How well do first-principles methods describe HfCl4 (P2/c)?

Formation energy: measured: -237 kcal/mol, or -2.06 eV/atom (formation enthalpy, 298 K) | calculated: PET-OMAD-S+D3(BJ) (machine-learned potential) -1.93 eV/atom; optB88-vdW -2.216 eV/atom; SevenNet-0+D3(BJ) (machine-learned potential) -2.019 eV/atom; SevenNet-l3i5+D3(BJ) (machine-learned potential) -1.964 eV/atom; rev-vdW-DF2 -2.001 eV/atom; MACE-MPA-0+D3(BJ) (machine-learned potential) -2.07 eV/atom; DFT-LDA -2.18 eV/atom; PET-MAD-S 1.6+D3(BJ) (machine-learned potential) -2.16 eV/atom; r²SCAN+D3(BJ) -2.161 eV/atom; PBE+D3(BJ) -1.951 eV/atom; vdW-DF-cx -2.123 eV/atom; PET-OMat-S+D3(BJ) (machine-learned potential) -2.142 eV/atom; DFT (r2SCAN) -2.112 eV/atom; r²SCAN+rVV10 -2.168 eV/atom
Density: measured: 3.9 g/cm³ | calculated: PBE+D3(BJ) 3.899 g/cm³; DFT (r2SCAN) 3.65 g/cm³; r²SCAN+D3(BJ) 3.964 g/cm³; rev-vdW-DF2 3.936 g/cm³; r²SCAN+rVV10 3.97 g/cm³
Volume: measured: 27.35 Å³/atom (diffraction) | calculated: rev-vdW-DF2 26.61 Å³/atom; PBE+D3(BJ) 27.28 Å³/atom; DFT (r2SCAN) 29.15 Å³/atom; optB88-vdW 26.45 Å³/atom; MACE-MPA-0+D3(BJ) (machine-learned potential) 27.79 Å³/atom; r²SCAN+D3(BJ) 26.84 Å³/atom; PET-MAD-S 1.6+D3(BJ) (machine-learned potential) 27.21 Å³/atom; PET-OMAD-S+D3(BJ) (machine-learned potential) 25.4 Å³/atom; vdW-DF-cx 26.89 Å³/atom; SevenNet-0+D3(BJ) (machine-learned potential) 26.56 Å³/atom; SevenNet-l3i5+D3(BJ) (machine-learned potential) 27.3 Å³/atom; DFT-LDA 24.27 Å³/atom; r²SCAN+rVV10 26.83 Å³/atom; rVV10 26.69 Å³/atom